Simulation summary

| Compound | Symmetry | Case | Method | Remark | Computed band gap [eV] | lab value |
|---|---|---|---|---|---|---|
| Janus SnSSe | P3m1, #156 | nanosheet, 2 layers | HSE06@PBE | - | 1.50 | SnSSe (alloy, P-3m1): band gap = 1.59 eV (nanostructure, diffuse reflectance) |
| K2AgAuS2 | Amm2 | - | TM | - | 0.91 | - |
| rhombohedral HfTeH2 | R3m, #160 | (11-20)-oriented surface, 5.3 Å film | sX-LDA | - | 1.07 | - |
| monoclinic ZnSnP2O8 | C2/m, #12 | - | HSE06 | - | 4.69 | - |
| CsCuCdSe2 | Cmme | - | GW (G0W0@PBEsol) | - | 2.71 | - |
| SbTeBr | P3m1 | - | HSE12 | - | 1.44 | - |
| Ti3MoS4Se2Te2 | Cm | - | r2SCAN+D3(BJ)-ATM | doubtful: the gap is so narrow that the bands may be crossed or inverted | 0.03 | - |
| tetragonal SrZnIn2Sn | I4mm, #107 | (100)-oriented surface, 4.7 Å film | PBEsol | - | 0.00 | - |
| rhombohedral LaYPS | R3m, #160 | (11-20)-oriented surface, 6.1 Å film | HSE06 | - | 0.00 | - |
| rhombohedral ScVO3 | R-3, #148 | - | PBEsol+SOC | - | 0.00 | - |
| monoclinic InAl4As3Sb2 | Cm, #8 | - | PBEsol | - | 0.95 | - |
| CuInSn | P42/mmc | - | HSE06 | - | 0.00 | - |
| cubic LaYCu2 | Fm-3m, #225 | (110)-oriented surface, 9.9 Å film | HSE06 | - | 0.00 | - |
| TiAu | - | (100) film, about 14 Å thick | HSE12s | - | 0.00 | - |
| CuSnSbSe3 | P21/m | (010) surface, 10.0 Å film | HISS | - | 1.00 | - |
| K2CaBr4 | C2/m | (100) surface, 6.1 Å film | N12-SX | - | 5.18 | - |
| Pd6Zn2B | - | (111)-oriented film, about 9 Å thick (on the ordered crystal's own axes), with Pt for the outermost Pd | vdW-DF-cx | - | 0.00 | - |
| orthorhombic Ta3W13 | Amm2, #38 | - | SG4 | - | 0.00 | - |
| double perovskite Sr2CeIrO6 | - | (010)-oriented surface, 5.8 Å film | HISS | - | 2.45 | bulk Sr2CeIrO6 (P21/c): band gap = 0.3 eV (activation fit to high-temperature resistivity) |
| orthorhombic LaCu2Si2 | Fmmm, #69 | - | rev-vdW-DF2 | - | 0.00 | LaCu2Si2 (ThCr2Si2 type, I4/mmm): band gap = 0 eV (a metal, no gap) |
| hexagonal Li3Sb | P63/mmc | - | r2SCAN | - | 0.80 | band gap = 1.0 eV (hexagonal, n-type photocathode) |
| Sr2AlGeP | P21/m | (010) surface, 16.9 Å film | HSE06 | - | 0.81 | - |
| Ti2GaC MAX phase | - | (11-20)-oriented surface, 7.6 Å film | AM05 | - | 0.00 | - |
| rhombohedral KZrTe2 | R3m, #160 | (11-20)-oriented surface, 8.1 Å film | HSE06 | - | 0.00 | - |